First-principles data

Within PBEsol, In2Ga3AlN6 [#8] (+1.5% biaxial strain in the (001) plane) is found to have a lattice parameter a of 12.25 angstrom, a lattice parameter b of 3.323 angstrom, a length of lattice vector c of 7.773 angstrom, a volumetric mass density of 5.986 g cm⁻³, an average nearest-neighbor distance ⟨d_NN⟩ of 1.968 angstrom and a shortest bond length from Ga to its first coordination sphere of 1.931 angstrom.
Within PBE, GaInPSb [Pmm2] (+2% biaxial strain in the (001) plane) is found to have a lattice parameter a of 4.338 angstrom, a lattice parameter b of 4.402 angstrom, a length of lattice vector c of 6.010 angstrom, a volumetric mass density of 4.879 g cm⁻³, an average nearest-neighbor distance ⟨d_NN⟩ of 2.581 angstrom and a shortest bond length from Ga to its first coordination sphere of 2.510 angstrom.
Ga2Al2AsP3 [#42] was studied in PBE, where its lattice parameter a equals 7.871 angstrom, its lattice parameter b equals 7.871 angstrom, its length of lattice vector c equals 11.12 angstrom, its volumetric mass density equals 3.484 g cm⁻³, its average nearest-neighbor distance ⟨d_NN⟩ equals 2.395 angstrom and its shortest bond length from Ga to its first coordination sphere equals 2.388 angstrom.
MgZn2O3 [#44] (-1.2% uniaxial strain along [001]) was studied in PBEsol, where its lattice parameter a equals 3.255 angstrom, its lattice parameter b equals 9.727 angstrom, its length of lattice vector c equals 4.481 angstrom, its volumetric mass density equals 4.753 g cm⁻³, its average nearest-neighbor distance ⟨d_NN⟩ equals 1.968 angstrom and its shortest bond length from O to its first coordination sphere equals 1.961 angstrom.
SrAl2ZrO6 [P4/mmm] was studied in r2SCAN, where its lattice parameter a equals 3.683 angstrom, its length of lattice vector c equals 7.376 angstrom, its volumetric mass density equals 5.456 g cm⁻³, its average nearest-neighbor distance ⟨d_NN⟩ equals 1.979 angstrom, its shortest bond length from Al to its first coordination sphere equals 1.818 angstrom and its longest Al bond length in the first coordination shell equals 1.870 angstrom.
CoAu2Cu [C2/m] (at 3 GPa) was studied in PBEsol, where its lattice parameter a equals 8.635 angstrom, its lattice parameter b equals 2.743 angstrom, its length of lattice vector c equals 4.896 angstrom, its volumetric mass density equals 15.01 g cm⁻³ and its average nearest-neighbor distance ⟨d_NN⟩ equals 2.654 angstrom.
BaTiNi2Sb2 [R3m] was studied in PBEsol, where its lattice parameter a equals 4.260 angstrom, its length of lattice vector c equals 25.15 angstrom, its volumetric mass density equals 6.883 g cm⁻³, its average nearest-neighbor distance ⟨d_NN⟩ equals 2.551 angstrom, its shortest bond length from Ni to its first coordination sphere equals 2.255 angstrom and its longest Ni bond length in the first coordination shell equals 2.606 angstrom.
Within PBEsol, Ge5Sn [#10] (+1.2% biaxial strain in the (001) plane) is found to have a lattice parameter a of 7.238 angstrom, a lattice parameter b of 4.173 angstrom, a length of lattice vector c of 10.03 angstrom, a volumetric mass density of 5.283 g cm⁻³, an average nearest-neighbor distance ⟨d_NN⟩ of 2.506 angstrom and a shortest bond length from Ge to its first coordination sphere of 2.461 angstrom.
Cu4In3GaO8 [P-3m1] (-0.75% biaxial strain in the (0001) plane) was studied in PBEsol, where its lattice parameter a equals 3.201 angstrom, its length of lattice vector c equals 23.20 angstrom, its volumetric mass density equals 6.424 g cm⁻³, its average nearest-neighbor distance ⟨d_NN⟩ equals 1.907 angstrom, its shortest bond length from Cu to its first coordination sphere equals 1.830 angstrom and its longest Cu bond length in the first coordination shell equals 1.831 angstrom.
Within r2SCAN, La2In [#194] (+1% biaxial strain in the (0001) plane) is found to have a lattice parameter a of 5.694 angstrom, a length of lattice vector c of 7.120 angstrom, a volumetric mass density of 6.523 g cm⁻³, an average nearest-neighbor distance ⟨d_NN⟩ of 3.378 angstrom, a shortest bond length from In to its first coordination sphere of 3.287 angstrom and a longest In bond length in the first coordination shell of 3.738 angstrom. As measured, unstrained La2In (P63/mmc) has a = 5.636, c = 7.065 Å (powder).
Within r2SCAN, C15 ZrZn2 (at 2 GPa) is found to have a lattice parameter a of 7.304 angstrom, a volumetric mass density of 7.569 g cm⁻³, an average nearest-neighbor distance ⟨d_NN⟩ of 2.731 angstrom, a shortest bond length from Zn to its first coordination sphere of 2.582 angstrom, a longest Zn bond length in the first coordination shell of 2.582 angstrom and a volumetric change of -1.667 %. Experimentally, ZrZn2 (cubic, Fd-3m) at ambient pressure has a = 7.41 Å and a density of 7.16 g/cm³.
Sn2Si2CGe3 [#160] (at 3 GPa) was studied in r2SCAN, where its lattice parameter a equals 3.889 angstrom, its length of lattice vector c equals 38.86 angstrom, its volumetric mass density equals 5.123 g cm⁻³, its average nearest-neighbor distance ⟨d_NN⟩ equals 2.345 angstrom, its shortest bond length from Sn to its first coordination sphere equals 2.186 angstrom and its longest Sn bond length in the first coordination shell equals 2.557 angstrom.
Within r2SCAN, Zn8S5Se3 [P3m1] is found to have a lattice parameter a of 3.879 angstrom, a length of lattice vector c of 25.43 angstrom, a volumetric mass density of 4.611 g cm⁻³, an average nearest-neighbor distance ⟨d_NN⟩ of 2.357 angstrom, a shortest bond length from Zn to its first coordination sphere of 2.326 angstrom and a longest Zn bond length in the first coordination shell of 2.458 angstrom.
Ca5As3H [#193] was studied in PBEsol, where its lattice parameter a equals 8.391 angstrom, its length of lattice vector c equals 6.537 angstrom, its volumetric mass density equals 3.550 g cm⁻³, its average nearest-neighbor distance ⟨d_NN⟩ equals 2.812 angstrom, its shortest bond length from Ca to its first coordination sphere equals 2.639 angstrom and its longest Ca bond length in the first coordination shell equals 3.612 angstrom.
Within r2SCAN, GeSi3C3Sn [#156] (at 3 GPa) is found to have a lattice parameter a of 3.356 angstrom, a length of lattice vector c of 11.32 angstrom, a volumetric mass density of 4.685 g cm⁻³, an average nearest-neighbor distance ⟨d_NN⟩ of 1.980 angstrom, a shortest bond length from C to its first coordination sphere of 1.847 angstrom and a longest C bond length in the first coordination shell of 2.212 angstrom.
Li5PS4Cl2 [Amm2] (+0.75% uniaxial strain along [010]) was studied in r2SCAN, where its lattice parameter a equals 7.156 angstrom, its lattice parameter b equals 10.44 angstrom, its length of lattice vector c equals 5.928 angstrom, its volumetric mass density equals 1.985 g cm⁻³, its average nearest-neighbor distance ⟨d_NN⟩ equals 2.219 angstrom and its shortest bond length from Li to its first coordination sphere equals 2.303 angstrom.
Within PBE, ordered Ge0.25Si0.75O2 [#115] (at 6 GPa) is found to have a lattice parameter a of 5.281 angstrom, a length of lattice vector c of 7.516 angstrom, a volumetric mass density of 2.257 g cm⁻³ and an average nearest-neighbor distance ⟨d_NN⟩ of 1.602 angstrom.
Y2Al5BN8 [#156] (at 3 GPa) was studied in PBE, where its lattice parameter a equals 3.219 angstrom, its length of lattice vector c equals 20.75 angstrom, its volumetric mass density equals 3.885 g cm⁻³, its average nearest-neighbor distance ⟨d_NN⟩ equals 1.876 angstrom, its shortest bond length from Y to its first coordination sphere equals 2.109 angstrom and its longest Y bond length in the first coordination shell equals 2.329 angstrom.
Within PBE+D3(BJ), InGaSeTe [#156] is found to have a lattice parameter a of 4.049 angstrom, a length of lattice vector c of 16.71 angstrom, a volumetric mass density of 5.474 g cm⁻³, an average nearest-neighbor distance ⟨d_NN⟩ of 2.642 angstrom, a shortest bond length from Te to its first coordination sphere of 2.676 angstrom and a longest Te bond length in the first coordination shell of 2.804 angstrom.
Pt2CuAl6 [#164] (at 6 GPa) was studied in r2SCAN, where its lattice parameter a equals 4.049 angstrom, its length of lattice vector c equals 10.13 angstrom, its volumetric mass density equals 7.107 g cm⁻³, its average nearest-neighbor distance ⟨d_NN⟩ equals 2.479 angstrom, its shortest bond length from Al to its first coordination sphere equals 2.446 angstrom and its longest Al bond length in the first coordination shell equals 2.963 angstrom.
Within PBEsol, ordered Cs0.5Rb1.5Se3 [#8] (-3% biaxial strain in the (001) plane) is found to have a lattice parameter a of 10.70 angstrom, a lattice parameter b of 7.465 angstrom, a length of lattice vector c of 8.048 angstrom, a volumetric mass density of 4.460 g cm⁻³, an average nearest-neighbor distance ⟨d_NN⟩ of 2.799 angstrom and a shortest bond length from Rb to its first coordination sphere of 3.319 angstrom.
IrCoSi2 [#4] (+1.2% uniaxial strain along [001]) was studied in PBE, where its lattice parameter a equals 4.578 angstrom, its lattice parameter b equals 4.613 angstrom, its length of lattice vector c equals 4.681 angstrom, its volumetric mass density equals 10.32 g cm⁻³, its average nearest-neighbor distance ⟨d_NN⟩ equals 2.377 angstrom and its shortest bond length from Si to its first coordination sphere equals 2.351 angstrom.
Within PBEsol, InGaAl2O6 [#8] is found to have a lattice parameter a of 12.32 angstrom, a lattice parameter b of 3.069 angstrom, a length of lattice vector c of 5.894 angstrom, a volumetric mass density of 5.123 g cm⁻³, an average nearest-neighbor distance ⟨d_NN⟩ of 1.850 angstrom and an interaxial angle β in the conventional cell of 103.3 degrees.
Hf2TiTaSi4 [#47] (at 12 GPa) was studied in PBE, where its lattice parameter a equals 3.671 angstrom, its lattice parameter b equals 4.420 angstrom, its length of lattice vector c equals 7.482 angstrom, its volumetric mass density equals 9.549 g cm⁻³ and its average nearest-neighbor distance ⟨d_NN⟩ equals 2.594 angstrom.